Calculated properties

InVS2Se2 [P-6m2] was studied in PBE+D3(BJ), where its D(E) averaged from about 0.2 eV below to about 0.2 eV above EF equals 0.645 states/eV per atom, its electron spin polarization in an energy window around EF equals -36.89 % and its largest atomic spin magnetic moment equals 0.620 μB.

Within rSCAN, VNi2 [I4/mmm] is found to have a D(E) averaged from about 0.2 eV below to about 0.2 eV above EF of 0.646 states/eV per atom and a ⟨vF⟩ of 2.700 10⁵ m/s.

TaWMo2 intermetallic [P2/m, monoclinic] (+1% biaxial strain in the (001) plane) was studied in GGA-PBE, where its D(E) averaged from about 0.2 eV below to about 0.2 eV above EF equals 0.420 states/eV per atom, its ⟨vF⟩ equals 7.172 10⁵ m/s, its ΔE vs. the undeformed cell equals 4.225 meV/atom and its avg. in-plane stress (+ = tension) equals 4.078 GPa.

HfNb2CN2 [P3m1, trigonal] (+1.5% biaxial strain in the (0001) plane) was studied in r²SCAN, where its D(E) averaged from about 0.2 eV below to about 0.2 eV above EF equals 0.383 states/eV per atom.

Si4C3Ge [Cm] (+2% uniaxial strain along [001]) was studied in GGA-PBEsol, where its D(E) averaged from about 0.2 eV below to about 0.2 eV above EF equals 0.119 states/eV per atom, its ΔE vs. the undeformed cell equals 3.721 meV/atom and its uniaxial stress (tension positive) equals 4.607 GPa.

ZrCd3 intermetallic [Pm-3m, cubic] was studied in GGA-PBEsol, where its D(E) averaged from about 0.2 eV below to about 0.2 eV above EF equals 0.785 states/eV per atom, its ⟨vF⟩ equals 4.018 10⁵ m/s, its polycrystalline shear modulus in the Voigt-Reuss-Hill approximation equals 36.37 GPa, its E_Hill equals 96.31 GPa, its C11 equals 114.5 GPa and its C12 equals 79.48 GPa.

Within GGA-PBE, YMnBi2 intermetallic [I4/mmm, tetragonal] is found to have a D(E) averaged from about 0.2 eV below to about 0.2 eV above EF of 0.516 states/eV per atom, an electron spin polarization in an energy window around EF of -42.18 % and a largest atomic spin magnetic moment of 3.821 μB.

Within PW91, In2Cu [P-3m1] is found to have a D(E) averaged from about 0.2 eV below to about 0.2 eV above EF of 0.355 states/eV per atom and a ⟨vF⟩ of 11.05 10⁵ m/s.

W2Mo3 intermetallic [Fmmm, orthorhombic] was studied in RPBE, where its D(E) averaged from about 0.2 eV below to about 0.2 eV above EF equals 0.539 states/eV per atom.

CoS (cobalt sulfide) [P63/mmc, hexagonal] (at 2 GPa) was studied in GGA-PBE, where its D(E) averaged from about 0.2 eV below to about 0.2 eV above EF equals 0.840 states/eV per atom and its ⟨vF⟩ equals 2.865 10⁵ m/s.

Mn2Pd3Ag3 intermetallic [I4mm, tetragonal] (-0.75% uniaxial strain along [001]) was studied in GGA-PBE, where its D(E) averaged from about 0.2 eV below to about 0.2 eV above EF equals 0.337 states/eV per atom, its electron spin polarization in an energy window around EF equals -8.01 %, its largest atomic spin magnetic moment equals 4.011 μB, its ΔE vs. the undeformed cell equals 0.298 meV/atom and its uniaxial stress (tension positive) equals -0.617 GPa.

La2PtAuAl6 intermetallic [Cm, monoclinic] was studied in GGA-PBEsol (remark: doubtful), where its D(E) averaged from about 0.2 eV below to about 0.2 eV above EF equals 0.368 states/eV per atom.

D019 Ni3Al was studied in GGA-PBEsol, where its D(E) averaged from about 0.2 eV below to about 0.2 eV above EF equals 0.989 states/eV per atom, its electron spin polarization in an energy window around EF equals -39.78 % and its largest atomic spin magnetic moment equals 0.165 μB. As measured, Ni3Al (cubic Cu3Au type (L1_2), Pm-3m) has an ordered moment of 0.075 μB (for Ni, magnetisation).

Within LAK, AuZn2 intermetallic [I4/mmm, tetragonal] (+1.5% uniaxial strain along [110]) is found to have a D(E) averaged from about 0.2 eV below to about 0.2 eV above EF of 0.244 states/eV per atom and a ⟨vF⟩ of 12.68 10⁵ m/s.

NbCr3C4 (niobium chromium carbide) [Pmmm, orthorhombic] was studied in GGA-PBE, where its D(E) averaged from about 0.2 eV below to about 0.2 eV above EF equals 0.816 states/eV per atom, its electron spin polarization in an energy window around EF equals 47.21 % and its largest atomic spin magnetic moment equals 1.434 μB.

Within r²SCAN, RuCoNiSi6 (ruthenium cobalt nickel silicide) [P3m1, trigonal] is found to have a D(E) averaged from about 0.2 eV below to about 0.2 eV above EF of 0.305 states/eV per atom.

RhCu2Al6 intermetallic [C2/m, monoclinic] was studied in r²SCAN (remark: doubtful), where its D(E) averaged from about 0.2 eV below to about 0.2 eV above EF equals 0.266 states/eV per atom.

Within GGA-PBE, Ti3PtAl4 [Pm] (on the lattice of Ti3PtSi4) is found to have a D(E) averaged from about 0.2 eV below to about 0.2 eV above EF of 0.595 states/eV per atom.

Within GGA-PBEsol, KZn2Ga2 intermetallic [P4/nmm, tetragonal] is found to have a D(E) averaged from about 0.2 eV below to about 0.2 eV above EF of 0.453 states/eV per atom.

Within LAK, GaB2N2As [P3m1] (on the lattice of GaB2N2P) is found to have a D(E) averaged from about 0.2 eV below to about 0.2 eV above EF of 0.021 states/eV per atom.

Within GGA-PBEsol, Heusler MnCo2Si [Fm-3m, cubic] is found to have a D(E) averaged from about 0.2 eV below to about 0.2 eV above EF of 0.300 states/eV per atom, a ⟨vF⟩ of 5.208 10⁵ m/s, an electron spin polarization in an energy window around EF of 97.05 % and a largest atomic spin magnetic moment of 2.935 μB. Measurements on MnCo2Si (Fm-3m) find an ordered moment of 3.57 μB (Heusler, for Mn).

Within PBE+D3(BJ), WTaS4 (tungsten tantalum sulfide) [R3m, rhombohedral] is found to have a D(E) averaged from about 0.2 eV below to about 0.2 eV above EF of 0.377 states/eV per atom.

Zr3Nb3SnSb [R3] (+3.38% shear strain between [1-100] and [0001]) was studied in LDA, where its D(E) averaged from about 0.2 eV below to about 0.2 eV above EF equals 1.329 states/eV per atom.

Within r²SCAN, TaC (tantalum carbide) [P63/mmc, hexagonal] (at 10 GPa) is found to have a D(E) averaged from about 0.2 eV below to about 0.2 eV above EF of 0.351 states/eV per atom.

Within GGA-PBE, Mn [Fm-3m, cubic] (remark: doubtful) is found to have a D(E) averaged from about 0.2 eV below to about 0.2 eV above EF of 1.485 states/eV per atom and a ⟨vF⟩ of 3.980 10⁵ m/s.

BaHg intermetallic [Pm-3m, cubic] was studied in PBE+D4, where its D(E) averaged from about 0.2 eV below to about 0.2 eV above EF equals 0.695 states/eV per atom and its ⟨vF⟩ equals 6.711 10⁵ m/s.

Within GGA-PBE, Zr4Ge3Sn [P3m1, trigonal] is found to have a D(E) averaged from about 0.2 eV below to about 0.2 eV above EF of 0.616 states/eV per atom.

Within LAK, GdRu2 intermetallic [Fd-3m, cubic] (remark: doubtful) is found to have a D(E) averaged from about 0.2 eV below to about 0.2 eV above EF of 0.772 states/eV per atom, an electron spin polarization in an energy window around EF of 44.56 % and a largest atomic spin magnetic moment of 6.940 μB.

VSi (vanadium silicide) [Amm2, orthorhombic] (-0.5% uniaxial strain along [001]) was studied in GGA-PBE, where its D(E) averaged from about 0.2 eV below to about 0.2 eV above EF equals 0.562 states/eV per atom and its ⟨vF⟩ equals 4.343 10⁵ m/s.

SnSi2CGe2 [I-4m2, tetragonal] (-0.8% biaxial strain in the (001) plane) was studied in r²SCAN (remark: doubtful), where its D(E) averaged from about 0.2 eV below to about 0.2 eV above EF equals 0.225 states/eV per atom and its ΔE vs. the undeformed cell equals 1.228 meV/atom.

R8 Ge [R-3] was studied in r²SCAN, where its D(E) averaged from about 0.2 eV below to about 0.2 eV above EF equals 0.095 states/eV per atom.

Within r²SCAN, Zn3P2 (zinc phosphide) [Pn-3m, cubic] is found to have a D(E) averaged from about 0.2 eV below to about 0.2 eV above EF of 0.087 states/eV per atom.